Computed values

Task: estimate the RPBE result for CdCrO4 (space group I41/amd).
Answer: mean electron mass 4.59 m_e

Task: estimate the PBE result for HfSiO4 (space group Cmmm) (-1.2% biaxial strain in the (100) plane).
Answer: calculated smallest direct gap 1.784 eV

Task: estimate the PBEsol+D3(BJ) result for InAlAs2 (space group No. 164) (lattice fixed to that of GaAlAs2).
Answer: density of states within about 0.2 eV of the Fermi level 0.296 states/eV per atom and mean Fermi velocity 6.866 10⁵ m/s

Measurements on LiI (Fm-3m) find a highest zone-centre phonon of 144 cm⁻¹ (film, far-infrared transmission).
Task: estimate the PBE result for rock salt lithium iodide (pressure: 2 GPa) (remark: without LO-TO splitting).
Answer: top optical phonon 173 cm-1

Measurements on ZrO2 (baddeleyite, P21/c) find a density of 5.89 g/cm³ (specific gravity).
Task: estimate the LDA result for rutile-type zirconia (space group No. 136).
Answer: density 5.458 g/cm³, mean distance to the nearest neighbour 2.083 Å, lattice constant a 4.820 Å, lattice constant c 3.228 Å and shortest distance from Zr to another atom 2.083 Å

Q: What does GFN1-xTB (tight binding) give for W2Zr2S5Se3 (space group P3m1) (remark: doubtful: it relaxed to a cell whose proportions differ from the given one's by over 8%)?
A: The bulk modulus is 56 GPa.

Q: What does rev-vdW-DF2 give for NiHgO4 (space group No. 38)?
A: The energy of formation is -0.17 eV/atom.

Q: What does LAK give for IrCo2Ni (space group No. 156) (uniaxial [1-100] strain of +1%)?
A: The net moment is 1.33 μB/atom.

Task: estimate the LDA result for Ga2AlN3 (space group P-3m1) (at 8 GPa).
Answer: mean electron mass 0.29 m_e

Task: estimate the r²SCAN+rVV10 result for As3Ga3N4Sb2 (space group P3m1).
Answer: lattice constant a 3.146 Å, lattice constant c 23.99 Å, density 5.924 g/cm³, mean distance to the nearest neighbour 2.165 Å, shortest distance from Sb to its first shell of neighbours 2.737 Å and longest distance from Sb to its first shell of neighbours 3.522 Å

As measured, SrCl2 (Fm-3m) has a static permittivity of 9.19 (298 K).
Q: What does PBEsol give for SrCl2 (space group Pnnm) (remark: doubtful: the cell may not be fully relaxed)?
A: The static permittivity is 7.2.

Task: estimate the PBEsol result for AgAu4Pd (space group No. 187) (pressure: 9 GPa).
Answer: change in volume -4.797 %

Task: estimate the PBEsol result for Mn6ZnGeC2 (space group No. 123).
Answer: lattice constant a 3.755 Å, lattice constant c 7.580 Å, density 7.638 g/cm³, mean distance to the nearest neighbour 2.033 Å, shortest distance from Zn to its first shell of neighbours 2.655 Å and longest distance from Zn to its first shell of neighbours 2.736 Å

Q: What does MACE-MPA-0 (machine-learned potential) give for LiOsPb2O6 (space group No. 225)?
A: The shear modulus (Hill average) is 25.54 GPa, the Young's modulus (Hill average) is 68.90 GPa, the elastic constant C11 is 92.14 GPa, the elastic constant C12 is 67.98 GPa and the elastic constant C44 is 41.93 GPa.

Q: What does PET-MAD-S 1.6 (machine-learned potential) give for Ga3AlN4 (space group No. 8) (+1% isotropic strain within the (100) plane)?
A: The energy relative to the unstrained cell is 3.085 meV/atom and the mean in-plane stress, positive in tension is 4.326 GPa.

Task: estimate the PBE result for SrSnO3 (space group P4/mbm).
Answer: energy of formation -2.21 eV/atom

Task: estimate the RPBE result for an ultrathin sheet of Bi3SbSe2Te4 (in-plane εxx = εyy = +1.5%) (remark: doubtful).
Answer: ionization energy 5.70 eV

Task: estimate the LDA result for Li2BiNbO6 (space group No. 148).
Answer: volume 10.9 Å³/atom

Task: estimate the PBEsol result for Zn4Se2STe (space group Pm) (+0.75% biaxial strain in the (010) plane).
Answer: mean electron mass 0.10 m_e

As measured, SiC (P63mc) has a volume of 10.36 Å³/atom (6-layer polytype, diffraction).
Q: What does PBE give for 6H-SiC (space group P63mc)?
A: The volume is 10.5 Å³/atom.

In the lab, ZrN (Fm-3m) shows a volume of 11.99 Å³/atom (diffraction).
Task: estimate the PBEsol result for cubic zirconium nitride.
Answer: volume 11.8 Å³/atom

Q: What does PBE give for InGaAl2As2Sb2 (space group No. 9)?
A: The volume is 28.1 Å³/atom.

Q: What does PBEsol give for HfZr2SnO8 (space group No. 25)?
A: The volume is 11.2 Å³/atom.

Task: estimate the PBE result for Hf2ZrTiO8 (space group No. 6) (+3% isotropic strain within the (010) plane).
Answer: calculated smallest direct gap 2.914 eV

Task: estimate the HSE06@PBE result for Ca2NI (space group No. 166) (uniaxial [11-20] strain of -1%).
Answer: calculated smallest direct gap 3.538 eV

Q: What does r2SCAN give for SnSiO4 (space group No. 5)?
A: The mean electron mass is 0.62 m_e.

Q: What does PET-OMat-S (machine-learned potential) give for Fe2Co7Mn (space group No. 156)?
A: The bulk modulus is 79 GPa.

Measurements on TiO2 (anatase, I41/amd) find a hole mass of 0.8 m_e.
Task: estimate the revPBE result for fluorite titanium dioxide.
Answer: hole mass (harmonic mean over directions) 0.573 m_e

Q: What does PBE give for Li2GaAlO4 (space group No. 12)?
A: The shortest distance from Al to its first shell of neighbours is 1.942 Å and the longest distance from Al to its first shell of neighbours is 1.951 Å.

Q: What does PBE0 give for Ga3B2N5 (space group I-4m2)?
A: The calculated smallest direct gap is 5.053 eV.

Task: estimate the LDA result for monoclinic strontium carbide (uniaxial [001] strain of -2%).
Answer: mean electron mass 0.48 m_e

Task: estimate the rigid-ion Morse (force field) result for BaSrZr2O6 (space group Amm2) (-3% biaxial strain in the (100) plane).
Answer: volume 13.9 Å³/atom